{"formula": "Ta3TiC4", "sg": "Pm-3m, No. 221", "xc": "PET-OMat-S (machine-learned potential)", "enthalpy of formation [eV/atom]": -0.75}
{"formula": "4H-SiC", "sg": "P63mc", "case": "started as P63mc", "xc": "GGA-PBE", "remark": "doubtful: it includes the strain energy of another functional's geometry", "enthalpy of formation [eV/atom]": -0.27, "experiment": "formation enthalpy = -66.6 kJ/mol, or -0.345 eV/atom (4H)"}
{"formula": "α-calcium fluoride", "xc": "GW (G0W0 from PBE)", "computed band gap [eV]": 10.73, "experiment": "band gap = 12.0 eV (298 K)"}
{"formula": "HfNi4Sn", "sg": "F-43m", "xc": "WC", "DOS near E_F (about ±0.2 eV) [states/eV per atom]": 0.833}
{"formula": "TlFeW2O8", "sg": "P2/c, No. 13", "xc": "PBE+U", "a-axis lattice constant [angstrom]": 11.10, "cell length b [angstrom]": 5.862, "lattice parameter c [angstrom]": 5.109, "conventional unit cell angle β [deg]": 90.90}
{"formula": "Sc2FeAl3", "sg": "R-3m, No. 166", "xc": "r2SCAN+rVV10", "DOS near E_F (about ±0.2 eV) [states/eV per atom]": 0.802, "spin polarization near the Fermi level [%]": -25.76, "largest on-site spin moment [μ_B]": 2.563}
{"formula": "SnGeSi6", "sg": "R3m, No. 160", "case": "at 1 GPa", "xc": "GW (G0W0 from PBE)", "computed lowest direct bandgap [eV]": 0.570}
{"formula": "MgZnGe2O6", "sg": "R3, No. 146", "xc": "DFT-LDA", "D_calc [g/cm^3]": 5.736, "average nearest-neighbor distance [angstrom]": 1.887, "a-axis lattice constant [angstrom]": 4.928, "lattice parameter c [angstrom]": 13.66, "mean distance d_avg of the 6 nearest atoms from the Ge site [angstrom]": 1.899}
{"formula": "Ga4Al2P3Sb3", "sg": "P-4m2", "case": "P-4m2 order with 44% unlike pairs", "xc": "HSE06 hybrid DFT", "computed lowest direct bandgap [eV]": 0.973}
{"formula": "cesium lithium tungstate", "sg": "I-4, No. 82", "xc": "GGA-PBE", "volume per atom [Å^3/atom]": 21.6}
{"formula": "MnNbP2", "sg": "P-3m1, No. 164", "xc": "revPBE", "magnetization M [Bohr magnetons per atom]": 0.52}
{"formula": "CaMnSi", "sg": "P4/nmm, No. 129", "xc": "r2SCAN meta-GGA", "DOS near E_F (about ±0.2 eV) [states/eV per atom]": 0.664, "spin polarization near the Fermi level [%]": -48.45, "largest on-site spin moment [μ_B]": 2.505, "experiment": "ordered moment = 3.3 μB (for Mn, roughly, by neutron diffraction)"}